First-principles data

WMoSe2S2 in No. 156
functional: HSE06 hybrid DFT
calculated widest band gap in the vicinity of the Fermi level: 1.163 eV
calculated energy gap between occupied and unoccupied states: 1.163 eV
lab value: WMoSe2S2 (alloy, P63/mmc): optical gap = 1.74 eV (nanostructure, UV-Vis absorbance)

indium(II) telluride in No. 12, (010) surface plane, 4.5 Å thick film
functional: HSEsol
E_vac − E_CBM: 4.25 eV

NaCl-type tin(II) selenide, (110) surface plane, 12.6 Å thick film
functional: DFT-LDA
valence band maximum below the vacuum level: 4.62 eV
lab value: SnSe (orthorhombic (GeS-type, Pnma)): ionisation energy = 4.92 eV ((100) face, XPS secondary cut-off)

zinc-blende CdSe in F-43m, (110) surface, 11.0 Å film
functional: r2SCAN meta-GGA
valence band maximum below the vacuum level: 5.97 eV
lab value: CdSe (phase not stated): ionisation energy = 6.62 eV (single crystal, (110) face, 1x1 surface)

Ga4AlP2N3 in No. 8
functional: DFT (PBE)
theoretical density: 4.598 g cm⁻³
average nearest-neighbor distance ⟨dNN⟩: 2.045 Å
length of lattice vector a: 17.99 Å
b: 3.481 Å
lattice parameter c: 4.911 Å
lattice angle β of the conventional cell: 105.8 °

elemental tin in No. 194, (0001) surface plane, d_slab = 3.8 Å, hydrogen termination
functional: DFT (PBE)
E_vac − E_CBM: 4.50 eV

LiAg3Pd2H4 in No. 38, (010) surface plane, 9.2 Å thick film
functional: DFT (PBE)
WF: 4.49 eV

3R-MoSSe in R3m, sheet, 2 layers
functional: DFT (PBE)
calculated minimum direct band gap: 0.928 eV

TaMoSe4 in No. 187, Cl_Se defect (next to 3 Mo), site fraction 1/16
functional: PBE+D3(BJ)
ΔE_sub: 0.29 eV

GaAlSb2 in No. 160
functional: DFT-LDA
length of lattice vector a: 4.311 Å
lattice parameter c: 21.11 Å

In in Im-3m, (110) surface, 5.4 Å film
functional: RPBE
remark: doubtful: it includes the strain energy of another functional's geometry
E_surf: 0.21 J m-2
lab value: In (phase not stated): mean surface energy = 0.674 J/m² (high temperature, printed temperature unit doubtful)

CdMnTe2 in No. 156, (11-20) surface plane, 9.0 Å thick film
functional: r2SCAN meta-GGA
remark: not the ground state
E_vac − E_CBM: 3.95 eV

InAl2P2As in No. 156, Si_As defect, site fraction 1/9
functional: DFT (PBEsol)
length of lattice vector a: 4.006 Å
lattice parameter c: 9.846 Å
doped-site bond distance d_avg, averaged over the 4 nearest neighbours: 2.454 Å
relative change in volume per atom: -0.041 %

HfZrN2 in No. 51, W_Hf defect, 25% W-doped
functional: DFT (PBEsol)
N(E) within ~0.4 eV of EF: 0.325 states/eV per atom

Ag2ReTcO8 in No. 82, neutral Vac_Ag defect (site 1 of 2), 24-atom supercell
functional: HSE06 hybrid DFT
calculated widest band gap in the vicinity of the Fermi level: 2.596 eV
calculated energy gap between occupied and unoccupied states: 0.119 eV
net spin magnetization integrated over the cell: 1 Bohr magnetons
largest single-site spin moment (m_max): 0.261 Bohr magnetons

Mn2Fe3 in No. 12
functional: DFT (PBEsol)
heat of formation: 0.07 eV per atom

LaYO3 in P-3m1
functional: r²SCAN+D3(BJ)-ATM
heat of formation: -3.77 eV per atom

GeSiO4 in No. 4
functional: DFT (PBE)
volume per atom: 15.5 Å³ per atom

Ga2AlP3 in No. 156, neutral Vac_Ga defect (site 2 of 2), 24-atom supercell
functional: DFT (PBE)
remark: doubtful: the moment doesn't fit the electron count, so bands are partly filled on this k-mesh
net spin magnetization integrated over the cell: 0.839 Bohr magnetons
largest single-site spin moment (m_max): 0.180 Bohr magnetons

ZrTiAs2 in No. 187, Sn_As defect (next to 6 Zr), site fraction 1/16
functional: PET-OMAD-S (machine-learned potential)
ΔE_sub: 1.64 eV

TaP in P-6m2, (11-20) surface, 6.6 Å film
functional: DFT-LDA
WF: 4.49 eV

WSeTe in No. 186, I_Te defect, site fraction 1/8
functional: PBE+D3(BJ)
length of lattice vector a: 3.381 Å
lattice parameter c: 13.24 Å
relative change in volume per atom: -0.405 %

ZrTi3Si8 in No. 8, neutral Vac_Ti defect (site 1 of 2), 24-atom supercell
functional: LAK
N(E) within ~0.4 eV of EF: 0.280 states/eV per atom

InAlBi2 in No. 38
functional: DFT (PBEsol)
length of lattice vector a: 5.410 Å
b: 6.041 Å
lattice parameter c: 6.660 Å
theoretical density: 8.541 g cm⁻³
average nearest-neighbor distance ⟨dNN⟩: 3.033 Å
shortest interatomic distance d_min: 3.032 Å